At the DFT (r2SCAN) level, CaHg5Zn2 [#71] shows a density ρ of 10.78 g/cm3, a formation energy ΔE_cp relative to the most competing phases of 96 meV atom⁻¹, a cohesive energy per atom of 1.06 eV atom⁻¹ and a DOS(E_F) of 0.34 per eV per atom.
According to the learned potential PET-MAD, at its own relaxed structure and not DFT's, CN2NbZr2 [#164] has a V_0 (MLIP-relaxed structure) of 11.96 A^3/atom, a formation energy ΔE_f with structures relaxed and evaluated by a machine-learned interatomic potential of -1.390 eV atom⁻¹ and a formation energy with respect to competing phases, with relaxations and energies from the same ML interatomic potential of 121 meV atom⁻¹.
In the lab, O2Sn (P42/mnm) shows a density of 7 g/cm³ (288 to 298 K) and a cohesive energy of 4.76 eV per atom (heats of formation). According to DFT (r2SCAN), O2Sn [#122] (ISPIN = 1) has a density ρ of 3.73 g/cm3 and a cohesive energy per atom of 4.38 eV atom⁻¹.
At the DFT (r2SCAN) level, IrSi3 [#194] shows a net spin moment of 0.0 μB/atom.
At the r²SCAN+rVV10 level, AsBr3Zn3 [#6] shows a cell volume per atom of 27 A^3/atom.
At the r²SCAN, averaged at 300 K level, Ba2CdSi2O7 [P-421m] shows an average hole effective mass of 2.78 m₀.
According to r²SCAN+U, Fe7O8Zn [#13] has a cell volume per atom of 10 A^3/atom.
At the DFT (r2SCAN) level, pseudo-orthorhombic Al2CaO8Si2 shows a net spin moment of 0.0 μB/atom.
At the DFT (r2SCAN) level, MgNaO4V [#63] shows a net spin moment of 0.0 μB/atom.
According to a learned potential, Reuss's bound at 300 K, on a structure that the potential relaxed and DFT didn't, C2LuMn [#194] has a Reuss bulk modulus at 300 K from a machine-learning interatomic potential of 151.3 GPa.
According to DFT (r2SCAN), KN2NaO4 [#25] has a formation enthalpy of -0.9 eV atom⁻¹.
According to hybrid DFT (HSE06), IrSbSe [#29] has a calculated min. direct gap of 1.99 eV.
At the DFT (r2SCAN) level, ClLi3Mo3Na4O12 [#218] shows a cell volume per atom of 18 A^3/atom.
According to LDA against the same mixture, GaHfMo8 [#166] (compare: mixture) has a LDA decomposition energy (compound minus competing-phase mixture) of 63 meV atom⁻¹.
According to DFT (PBEsol), IrNbNi2 [#59] has a current spin polarization (I_maj − I_min)/(I_maj + I_min) of 0.0 % and a plasma frequency anisotropy ω_p,max/ω_p,min of 1.02.
According to DFT (r2SCAN), HgNa2O2 [#139] has an electronic part of the relative permittivity at the r²SCAN level of 3.45.
At the DFT (r2SCAN) level, Y2NbN3 [Immm] shows a formation enthalpy of -1.6 eV atom⁻¹.
According to rev-vdW-DF2, F2OZn2 [#15] has a formation enthalpy of -2.0 eV atom⁻¹.
According to DFT (r2SCAN), B2Cs2O5Pb [#5] (remark: without LO-TO splitting) has a maximum zone-center phonon frequency (no LO-TO splitting) of 1333 cm^-1.
At the DFT (PBEsol) level, LiP3Si2 [#44] shows an isochoric thermal pressure coefficient γ_V at 300 K calculated with PBEsol of 0.86 MPa/K.
At the DFT (r2SCAN) level, Li2Be2SbAs [P-4m2] shows a net spin moment of 0.0 μB/atom.
According to DFT (PBEsol), Ca2CdIn [#225] has a density ρ of 4.72 g/cm3 and a DOS(E_F) of 0.54 per eV per atom.
Measurements on Pd2B (Pnnm) find a volume of 12.47 Å³/atom (diffraction). According to r²SCAN+rVV10, Pd2B [Pnnm] has a cell volume per atom of 13 A^3/atom.
At the DFT (r2SCAN) level, C3Sc2U [#71] shows a density ρ of 7.32 g/cm3, a formation energy ΔE_cp relative to the most competing phases of -49 meV atom⁻¹, a cohesive energy per atom of 6.64 eV atom⁻¹ and a DOS(E_F) of 0.10 per eV per atom.